| Crystal | Symmetry | Case | Functional | Remark | Result | experimental value |
|---|---|---|---|---|---|---|
| B1 HfC | - | - | PBEsol | - | ħω_p (directional average) 3.556 eV; (ρλ)_avg over directions 26.94 10⁻¹⁶ Ω m²; Poisson's ratio ν<sub>H</sub> in the Hill approximation 0.194; longitudinal wave velocity of the polycrystalline aggregate 6.248 km/s; polycrystalline transverse sound velocity 3.852 km/s; Debye temperature from elastic constants 549.3 K | Poisson's ratio = 0.18 (298 K), Debye temperature = 549 K (calorimetric, per gram-atom of alloy, low-temperature heat capacity) |
| AlB2-type TiB<sub>2</sub> | P6/mmm | - | r2SCAN | doubtful | ħω_p (directional average) 3.683 eV; in-plane Drude plasma frequency 3.768 eV | - |
| TiRu3Nb2 | P-3m1 | - | PBEsol | - | ħω_p (directional average) 4.785 eV; in-plane Drude plasma frequency 4.534 eV; Drude ħω_p (c-axis component) 5.253 eV; (ρλ)_avg over directions 7.531 10⁻¹⁶ Ω m²; basal-plane ρλ 8.089 10⁻¹⁶ Ω m²; ρ<sub>0λ</sub> along c 6.618 10⁻¹⁶ Ω m² | - |
| LuAuGe | P6<sub>3</sub>mc | - | PBEsol | - | ħω_p (directional average) 1.709 eV; in-plane Drude plasma frequency 1.884 eV; Drude ħω_p (c-axis component) 1.289 eV; (ρλ)_avg over directions 79.93 10⁻¹⁶ Ω m²; basal-plane ρλ 67.92 10⁻¹⁶ Ω m²; ρ<sub>0λ</sub> along c 123.7 10⁻¹⁶ Ω m² | - |
| In<sub>3</sub>N<sub>2</sub>P | P3m1 | - | PBEsol | doubtful | ħω_p (directional average) 1.817 eV; in-plane Drude plasma frequency 2.027 eV; Drude ħω_p (c-axis component) 1.298 eV; ρ<sub>0λ</sub> along c 123.8 10⁻¹⁶ Ω m² | - |
| TaTiC<sub>2</sub> | P4/mmm | SL with (m, n) = (1, 1) | r2SCAN | - | ħω_p (directional average) 6.425 eV; in-plane Drude plasma frequency 6.403 eV; Drude ħω_p (c-axis component) 6.468 eV; (ρλ)_avg over directions 9.443 10⁻¹⁶ Ω m²; basal-plane ρλ 9.565 10⁻¹⁶ Ω m²; ρ<sub>0λ</sub> along c 9.207 10⁻¹⁶ Ω m² | - |
| B2 PdCu | - | - | r2SCAN | - | ħω_p (directional average) 5.983 eV; (ρλ)_avg over directions 9.781 10⁻¹⁶ Ω m²; Poisson's ratio ν<sub>H</sub> in the Hill approximation 0.368 | - |
| TaNb2 | Fd-3m | - | r2SCAN | - | ħω_p (directional average) 4.294 eV; (ρλ)_avg over directions 12.96 10⁻¹⁶ Ω m²; Poisson's ratio ν<sub>H</sub> in the Hill approximation 0.357; longitudinal wave velocity of the polycrystalline aggregate 4.955 km/s; polycrystalline transverse sound velocity 2.333 km/s; Debye temperature from elastic constants 295.6 K | - |
| LiAl | Fd-3m | on the lattice of LiZn | r2SCAN | - | ħω_p (directional average) 2.500 eV; (ρλ)_avg over directions 41.85 10⁻¹⁶ Ω m²; Poisson's ratio ν<sub>H</sub> in the Hill approximation 0.221; longitudinal wave velocity of the polycrystalline aggregate 8.675 km/s; polycrystalline transverse sound velocity 5.190 km/s; Debye temperature from elastic constants 706.8 K | - |
| TaMo<sub>3</sub> | P4/mmm | lattice fixed to that of WMo<sub>3</sub> | PBEsol | - | ħω_p (directional average) 8.059 eV; in-plane Drude plasma frequency 8.051 eV; Drude ħω_p (c-axis component) 8.074 eV; (ρλ)_avg over directions 6.931 10⁻¹⁶ Ω m²; basal-plane ρλ 6.930 10⁻¹⁶ Ω m²; ρ<sub>0λ</sub> along c 6.934 10⁻¹⁶ Ω m² | - |
| L12 ZrAl<sub>3</sub> | Pm-3m | - | PBEsol | - | ħω_p (directional average) 6.728 eV; (ρλ)_avg over directions 9.467 10⁻¹⁶ Ω m²; Poisson's ratio ν<sub>H</sub> in the Hill approximation 0.232; longitudinal wave velocity of the polycrystalline aggregate 6.945 km/s; polycrystalline transverse sound velocity 4.102 km/s; Debye temperature from elastic constants 527.7 K | ZrAl3 (I4/mmm): Poisson's ratio = 0.19 (single crystal), Debye temperature = 577 K (single crystal, 295 K, from elastic constants, ultrasonic velocities) |
| Na<sub>2</sub>In | I4/mcm | - | PBEsol | - | ħω_p (directional average) 5.596 eV; in-plane Drude plasma frequency 3.700 eV; Drude ħω_p (c-axis component) 8.158 eV; (ρλ)_avg over directions 15.57 10⁻¹⁶ Ω m²; basal-plane ρλ 29.98 10⁻¹⁶ Ω m²; ρ<sub>0λ</sub> along c 7.942 10⁻¹⁶ Ω m² | - |
| B2 IrAl | Pm-3m | - | r2SCAN | - | ħω_p (directional average) 4.331 eV; (ρλ)_avg over directions 24.37 10⁻¹⁶ Ω m² | - |
| Al<sub>3</sub>N<sub>2</sub>P | P3m1 | lattice fixed to that of Ga<sub>3</sub>N<sub>2</sub>P | PBEsol | doubtful | ħω_p (directional average) 2.095 eV; in-plane Drude plasma frequency 2.246 eV; Drude ħω_p (c-axis component) 1.756 eV; ρ<sub>0λ</sub> along c 87.78 10⁻¹⁶ Ω m² | - |
| CsCl-type RuSi | - | - | PBEsol | - | ħω_p (directional average) 5.781 eV; (ρλ)_avg over directions 16.80 10⁻¹⁶ Ω m² | - |
| antiperovskite La3InN | Pm-3m | - | PBEsol | - | ħω_p (directional average) 3.601 eV; (ρλ)_avg over directions 19.02 10⁻¹⁶ Ω m²; Poisson's ratio ν<sub>H</sub> in the Hill approximation 0.239; longitudinal wave velocity of the polycrystalline aggregate 4.357 km/s; polycrystalline transverse sound velocity 2.551 km/s; Debye temperature from elastic constants 284.3 K | - |
| Co<sub>2</sub>P | Fm-3m | - | r2SCAN | - | ħω_p (directional average) 5.982 eV; (ρλ)_avg over directions 8.078 10⁻¹⁶ Ω m²; Poisson's ratio ν<sub>H</sub> in the Hill approximation 0.286; longitudinal wave velocity of the polycrystalline aggregate 7.391 km/s; polycrystalline transverse sound velocity 4.046 km/s; Debye temperature from elastic constants 602.2 K | - |
| Au2AgSn | P-6m2 | - | PBEsol | - | ħω_p (directional average) 7.050 eV; in-plane Drude plasma frequency 7.319 eV; (ρλ)_avg over directions 9.493 10⁻¹⁶ Ω m²; basal-plane ρλ 9.379 10⁻¹⁶ Ω m²; ρ<sub>0λ</sub> along c 9.729 10⁻¹⁶ Ω m² | - |